[LDA] monoclinic Pt3S2Se4 (Cm), +1% axial strain in the [001] direction: a = 11.31 Å, b lattice parameter = 3.665 Å, c-axis length = 7.980 Å, density = 9.699 g/cm^3, mean nearest-neighbor separation = 2.438 Å, shortest S–neighbor distance in the first coordination shell = 2.395 Å
[PBE] ZrSi3O8 (P3m1): a = 5.470 Å, c-axis length = 9.361 Å, density = 2.077 g/cm^3, mean nearest-neighbor separation = 1.648 Å
[rev-vdW-DF2] monoclinic NiAsSe3 (C2/m): a = 6.567 Å, b lattice parameter = 11.06 Å, c-axis length = 6.123 Å, density = 5.883 g/cm^3, mean nearest-neighbor separation = 2.441 Å, interaxial angle β in the conventional cell = 109.9 degrees
[PBE] tetragonal Nb2CrB2 (P4/mbm): a = 5.946 Å, c-axis length = 3.250 Å, density = 7.500 g/cm^3, mean nearest-neighbor separation = 2.181 Å [expt.: a = 5.925, c = 3.24 Å (powder, experimental cell quoted from ICSD 613529)]
[PBEsol] tetragonal In2GaAs3 (I-4m2), under biaxial strain of +2.4% in the (001) plane: a = 4.305 Å, c-axis length = 17.41 Å, density = 5.394 g/cm^3, mean nearest-neighbor separation = 2.576 Å, shortest Ga–neighbor distance in the first coordination shell = 2.518 Å, largest Ga–ligand distance in the first coordination shell = 2.518 Å
[PBEsol] rhombohedral YSc2In2N5 (R-3m): a = 3.297 Å, c-axis length = 39.34 Å, density = 6.436 g/cm^3, mean nearest-neighbor separation = 2.299 Å, shortest Y–neighbor distance in the first coordination shell = 2.345 Å, largest Y–ligand distance in the first coordination shell = 2.345 Å
[r²SCAN] WMoO6 (P4/nmm), +1% biaxial strain in the (001) plane: a = 5.347 Å, c-axis length = 7.960 Å, density = 5.483 g/cm^3, mean nearest-neighbor separation = 1.820 Å, shortest W–neighbor distance in the first coordination shell = 1.744 Å, largest W–ligand distance in the first coordination shell = 1.914 Å
[PBEsol] trigonal Hf2ZrMoN4 (P3m1), under biaxial strain of -2% in the (0001) plane: a = 2.979 Å, c-axis length = 11.54 Å, density = 11.23 g/cm^3, mean nearest-neighbor separation = 2.225 Å, shortest Mo–neighbor distance in the first coordination shell = 2.184 Å, largest Mo–ligand distance in the first coordination shell = 2.217 Å
[PBE] orthorhombic La4Se3S2O2 (Amm2): a = 9.826 Å, b lattice parameter = 4.196 Å, c-axis length = 13.82 Å, density = 5.180 g/cm^3, mean nearest-neighbor separation = 2.565 Å, shortest S–neighbor distance in the first coordination shell = 2.627 Å
[PBEsol] tetragonal PtCu (P4/mmm), under 3 GPa: a = 2.720 Å, c-axis length = 3.544 Å, density = 16.38 g/cm^3, mean nearest-neighbor separation = 2.615 Å, shortest Pt–neighbor distance in the first coordination shell = 2.615 Å, largest Pt–ligand distance in the first coordination shell = 2.720 Å [expt.: PtCu (hongshiite, R-3m) at ambient pressure: density = 15.75 g/cm³]
[PBEsol] orthorhombic lithium thiogallate (Pmn2_1): a = 3.803 Å, b lattice parameter = 7.951 Å, c-axis length = 5.363 Å, density = 2.883 g/cm^3, mean nearest-neighbor separation = 2.261 Å [expt.: LiGaS2 (Pna21): density = 2.94 g/cm³ (calculated X-ray density)]
[r²SCAN] galena (lead(II) sulfide): a = 5.967 Å, density = 7.479 g/cm^3, mean nearest-neighbor separation = 2.984 Å, shortest Pb–neighbor distance in the first coordination shell = 2.984 Å, largest Pb–ligand distance in the first coordination shell = 2.984 Å [expt.: a = 5.94 Å (295 K, synchrotron X-ray powder diffraction), density = 7.596 g/cm³ (300 K)]
[PBE] trigonal CaCd2As2 (P-3m1): a = 4.452 Å, c-axis length = 7.228 Å, density = 5.552 g/cm^3, mean nearest-neighbor separation = 2.807 Å, shortest Ca–neighbor distance in the first coordination shell = 3.081 Å, largest Ca–ligand distance in the first coordination shell = 3.081 Å [expt.: a = 4.391, c = 7.184 Å (CaAl2Si2 type, X-ray diffraction), density = 5.74 g/cm³ (CaAl2Si2 type, X-ray density, X-ray diffraction)]
[rVV10] trigonal PbZnS2 (P3m1): a = 3.953 Å, c-axis length = 7.910 Å, density = 5.223 g/cm^3, mean nearest-neighbor separation = 2.489 Å
[rev-vdW-DF2] orthorhombic CuBiH4 (Cmmm): a = 6.310 Å, b lattice parameter = 7.033 Å, c-axis length = 3.045 Å, density = 6.798 g/cm^3, mean nearest-neighbor separation = 1.770 Å, shortest Cu–neighbor distance in the first coordination shell = 1.607 Å
[PBE] SrAg2Hg (Cmcm), +3.6% uniaxial strain along [001]: a = 4.756 Å, b lattice parameter = 11.17 Å, c-axis length = 7.702 Å, density = 8.178 g/cm^3, mean nearest-neighbor separation = 2.997 Å, shortest Sr–neighbor distance in the first coordination shell = 3.290 Å